Q: What does r2SCAN give for Zn2Sr2O2TeS (space group No. 156)?
A: The powder d is 4.21 pm/V, the largest d with pump and harmonic polarised alike is 5.61 pm/V and the Miller ratio is 0.067 pm/V.

Q: What does r2SCAN give for HoLiO2 (space group No. 14) (for T = 600 K)?
A: The lattice thermal conductivity is 3.4 W/(m K), the isotopically pure lattice thermal conductivity is 3.4 W/(m K), the lattice thermal conductivity in 100 nm grains is 2.7 W/(m K), the lattice thermal diffusivity is 1.1 mm²/s, the isochoric heat capacity is 3.06 MJ/(m³ K) and the heat capacity weighted anharmonic linewidth percent of frequency is 5.9.

Task: estimate the r2SCAN result for Tb2SiO4Se (space group No. 57) (for T = 300 K).
Answer: median free path (heat carriers) 16 nm, median speed (heat carriers) 2.2 km/s and median lifetime (heat carriers) 8.5 ps

Q: What does r2SCAN+rVV10 give for Ca5Sb3F (space group No. 140) (for T = 300 K)?
A: The lattice thermal conductivity within one 100 nm grain (a) is 1.0 W/(m K), the lattice thermal conductivity within one 100 nm grain (b) is 1.0 W/(m K) and the lattice thermal conductivity within one 100 nm grain (c) is 1.1 W/(m K).

Q: What does r2SCAN + SOC give for ordered Na0.5Li1.5Si3 (space group No. 62) (remark: The undoped crystal's own electrons and holes change the coefficient by 10 μV/K or more up to 10¹⁸ per cm³ at 300 K, up to 10¹⁹ at 600 K and up to 10²⁰ at 900 K, and the second set's often at heavier doping and lower temperature too. Those values hang on the gap, and on giving electrons and holes the same relaxation time. r2SCAN usually makes a gap too narrow. HSE06 gives these bands a gap of 0.47 eV)?
A: The undoped Seebeck coefficient with scattering by density of states (300 K) is 386 μV/K, the undoped Seebeck coefficient with scattering by density of states (600 K) is 217 μV/K and the undoped Seebeck coefficient with scattering by density of states (900 K) is 158 μV/K.

Q: What does r2SCAN give for UPSe (space group No. 129)?
A: The volume is 21.8 Å³/atom.
Measurements on UPSe (P4/nmm) find a volume of 21.30 Å³/atom (diffraction).

Q: What does r2SCAN+U give for Ni2MgO4 (space group No. 141)?
A: The rms displacement along one axis at 0 K (Mg) is 0.049 Å, the rms displacement along one axis at 0 K (Ni) is 0.035 Å and the rms displacement along one axis at 0 K (O) is 0.052 Å.

Q: What does HSE06 + SOC give for valence-band holes in niobium(V) oxide (space group No. 5)?
A: The highest power factor over relaxation time (300 K) is 8.0 ×10¹⁰ W/(m K² s), the highest power factor over relaxation time (600 K) is 27 ×10¹⁰ W/(m K² s) and the highest power factor over relaxation time (900 K) is 49 ×10¹⁰ W/(m K² s).

Q: What does HSE06 + SOC give for valence-band holes in strontium tetraborate (space group No. 31)?
A: The Seebeck coefficient at 600 K (doping 1e+18 per cm³) is 814 μV/K, the Seebeck coefficient at 600 K (doping 1e+19 per cm³) is 615 μV/K, the Seebeck coefficient at 600 K (doping 1e+20 per cm³) is 417 μV/K and the Seebeck coefficient at 600 K (doping 1e+21 per cm³) is 219 μV/K.

Task: estimate the r2SCAN and r2SCAN+rVV10 result for Ca3Sb2Te2S4 (space group No. 166).
Answer: static permittivity 36.8

Task: estimate the r2SCAN result for orthorhombic calcium fluoride.
Answer: percent change of axes for 1 percent of volume (a) 0.31, percent change of axes for 1 percent of volume (b) 0.42 and percent change of axes for 1 percent of volume (c) 0.27

Task: estimate the r2SCAN result for SrLi4P2 (space group No. 166).
Answer: rms displacement along one axis at 298 K (Li) 0.127 Å, rms displacement along one axis at 298 K (Sr) 0.098 Å and rms displacement along one axis at 298 K (P) 0.090 Å

Task: estimate the r2SCAN result for SnTiSr2O6 (space group No. 12).
Answer: strongest Raman line 515 cm-1, strongest Raman line percent of area 20, strongest Raman line efficiency 79 ×10⁻⁹ per cm per sr, total Raman efficiency 390 ×10⁻⁹ per cm per sr and mean electronic permittivity 4.54

Q: What does r2SCAN+U give for ferropseudobrookite (iron dititanate) (for T = 300 K)?
A: The frequency below which heat is carried in 100 nm grains (50%) is 99 cm-1 and the frequency below which heat is carried in 100 nm grains (90%) is 348 cm-1.

Task: estimate the r2SCAN result for Er2SrS4 (space group No. 62) (for T = 300 K).
Answer: median speed (heat carriers along the best direction) 1.6 km/s and median lifetime (heat carriers along the best direction) 9.8 ps

Task: estimate the r2SCAN+U result for ScCoBa3O6 (space group No. 167).
Answer: mean on site force constant (Ba) 120 N/m, mean on site force constant (Co) 388 N/m, mean on site force constant (Sc) 265 N/m and mean on site force constant (O) 151 N/m

Task: estimate the HSE06 + SOC result for BiCa3As (space group No. 59).
Answer: undoped Seebeck coefficient with scattering by density of states (600 K) -234 μV/K and undoped Seebeck coefficient with scattering by density of states (900 K) -120 μV/K

Q: What does r2SCAN give for double perovskite WMgGdNaO6?
A: The rms displacement at 298 K (Na, a) is 0.109 Å, the rms displacement at 298 K (Na, b) is 0.120 Å, the rms displacement at 298 K (Na, c) is 0.118 Å, the rms displacement at 298 K (Gd, a) is 0.068 Å, the rms displacement at 298 K (Gd, b) is 0.067 Å and the rms displacement at 298 K (Gd, c) is 0.068 Å.

Q: What does r2SCAN+U give for Mo2Fe2KO10H3 (space group No. 12) (remark: has imaginary modes; without LO-TO splitting)?
A: The top optical phonon is 3561 cm-1.

Task: estimate the r2SCAN result for α-AlCaBaF7 (for T = 300 K).
Answer: frequency below which heat is carried (50%) 47 cm-1 and frequency below which heat is carried (90%) 177 cm-1

Task: estimate the r2SCAN + SOC result for holes in BiSc3S6 (space group P21/m).
Answer: Seebeck coefficient at 900 K (doping 1e+18 per cm³) 677 μV/K, Seebeck coefficient at 900 K (doping 1e+19 per cm³) 479 μV/K, Seebeck coefficient at 900 K (doping 1e+20 per cm³) 285 μV/K and Seebeck coefficient at 900 K (doping 1e+21 per cm³) 119 μV/K

Task: estimate the r2SCAN + SOC result for n-type conduction in Cd4NaP3 (space group No. 166) (remark: The undoped crystal's own electrons and holes change the coefficient by 10 μV/K or more up to 10¹⁸ per cm³ at 600 K and up to 10¹⁸ at 900 K, and the second set's often at heavier doping and lower temperature too. Those values hang on the gap, and on giving electrons and holes the same relaxation time. r2SCAN usually makes a gap too narrow. HSE06 gives these bands a gap of 0.65 eV).
Answer: Seebeck coefficient at 600 K (doping 1e+18 per cm³) -277 μV/K, Seebeck coefficient at 600 K (doping 1e+19 per cm³) -144 μV/K and Seebeck coefficient at 600 K (doping 1e+20 per cm³) -94 μV/K

Q: What does r2SCAN give for wurtzite gallium(III) arsenide (space group No. 186)?
A: The largest Pockels coefficient is 2.74 pm/V, the largest n3r is 105 pm/V and the largest n3r over the permittivity along the field is 7.82 pm/V.

Q: What does r2SCAN give for Rh3LaB2 (space group No. 191)?
A: The rms displacement along one axis at 298 K (La) is 0.086 Å, the rms displacement along one axis at 298 K (Rh) is 0.076 Å and the rms displacement along one axis at 298 K (B) is 0.085 Å.

Task: estimate the r2SCAN result for Tb2O7Se2 (space group No. 138) (for T = 600 K).
Answer: frequency below which heat is carried in 100 nm grains (50%) 62 cm-1 and frequency below which heat is carried in 100 nm grains (90%) 487 cm-1

Task: estimate the r2SCAN+U result for ScFeF6 (space group No. 148).
Answer: highest mode slope -11.2 cm-1/GPa, highest mode Gruneisen parameter -0.21, least Gruneisen parameter of modes from 50 cm-1 -0.21 and bulk modulus 12 GPa

Task: estimate the r2SCAN + SOC result for n-type conduction in argyrodite Li6O5PCl.
Answer: Seebeck coefficient at 900 K (doping 1e+18 per cm³) -568 μV/K, Seebeck coefficient at 900 K (doping 1e+19 per cm³) -370 μV/K and Seebeck coefficient at 900 K (doping 1e+20 per cm³) -184 μV/K

Q: What does r2SCAN+rVV10 give for Bi2Sr2O2Te3 (space group No. 12) (for T = 600 K)?
A: The lattice thermal conductivity (a) is 0.48 W/(m K), the lattice thermal conductivity (b) is 1.2 W/(m K) and the lattice thermal conductivity (c) is 0.56 W/(m K).

Task: estimate the r2SCAN + SOC result for n-type conduction in zinc(II) oxide (space group No. 160).
Answer: Seebeck coefficient at 900 K (doping 1e+18 per cm³) -432 μV/K, Seebeck coefficient at 900 K (doping 1e+19 per cm³) -241 μV/K and Seebeck coefficient at 900 K (doping 1e+20 per cm³) -92 μV/K

Task: estimate the r2SCAN result for ErSF (space group No. 129).
Answer: mean phonon frequency (Er) 118 cm-1, mean phonon frequency (S) 268 cm-1 and mean phonon frequency (F) 284 cm-1

Task: estimate the HSE06 + SOC result for electrons in monoclinic AlNbO4 (space group C2/m).
Answer: Seebeck coefficient at 600 K (doping 1e+18 per cm³) -703 μV/K, Seebeck coefficient at 600 K (doping 1e+19 per cm³) -505 μV/K, Seebeck coefficient at 600 K (doping 1e+20 per cm³) -308 μV/K and Seebeck coefficient at 600 K (doping 1e+21 per cm³) -122 μV/K

Task: estimate the r2SCAN result for stannite-type CoCu2SiS4 (for T = 600 K).
Answer: frequency below which heat is carried in 100 nm grains (50%) 54 cm-1 and frequency below which heat is carried in 100 nm grains (90%) 118 cm-1